We ran DFT (PBEsol) on a Pd7V(100) slab [I4/mmm, no. 139] (thickness t = 7.7 Å) and found that its average DOS within approximately ±0.2 eV of the Fermi level is 0.931 states/eV per atom.
We ran DFT (PBEsol) on an AgAu3Sc2(110) slab [P4mm, no. 99] (thickness t = 5.0 Å) and found that its work function φ is 4.06 eV.
We ran HSE06 hybrid DFT on an Ag2Al(010) slab [P2_1/m, no. 11] (thickness t = 10.4 Å) (remark: doubtful: it includes the strain energy of another functional's geometry) and found that its E_surf is 0.98 J/m².
In the lab, Cr2CuSe4 (Fd-3m) shows a saturation moment per atom of 0.68 μB (5 K, magnetometry). When spinel Cr2CuSe4 is calculated with r2SCAN meta-GGA, the total magnetic moment per atom is 0.75 μB per atom.
We ran MACE-MPA-0 (machine-learned potential) on CsRb2TaS2Se2 [Fmm2] and found that its S-wave velocity of the polycrystalline material is 1.226 km s⁻¹ and its Debye temperature from elastic wave velocities is 122.8 K.
When a neutral In vacancy (site 1 of 2) in Mg12PtIn3 [P4/mmm] (32-atom cell, from the pure elements) is calculated with r2SCAN meta-GGA, the defect formation enthalpy ΔH_f is 1.54 eV.
When a BFeSr(100) slab [P4/nmm, no. 129] (thickness t = 3.7 Å) is calculated with HSEsol, the average DOS within approximately ±0.2 eV of the Fermi level is 0.401 states/eV per atom and the degree of spin polarisation around E_F is 38.02 %.
When a neutral O interstitial in In2Ga5As6Sb [R3m] (42-atom cell, from the pure elements) is calculated with r2SCAN meta-GGA, the defect formation enthalpy ΔH_f is -1.01 eV.
When AlAuTi [P-6m2, no. 187] is calculated with DFT (PBEsol), the bulk modulus B is 143 GPa.
When oxygen-site sulfur in BiGaO3 [R-3, no. 148] (1 of 24 replaced) is calculated with vdW-DF2 (remark: doubtful: it relaxed to a cell whose proportions differ from the given one's by over 8%), the substitution energy E_sub is 2.33 eV.
When CoGeMn (P63/mmc) is measured, the ordered moment is 2.4 μB (hexagonal Ni2In-type, for Mn, NMR). We ran r2SCAN+rVV10 on hexagonal CoGeMn and found that its average DOS within approximately ±0.4 eV of the Fermi level is 0.453 states/eV per atom, its degree of spin polarisation around E_F is -11.89 % and its maximum local spin moment is 3.662 μB.
We ran HSE12s on a BeNaP(11-20) slab [P-6m2, no. 187] (thickness t = 14.6 Å) and found that its calculated smallest direct gap is 1.777 eV.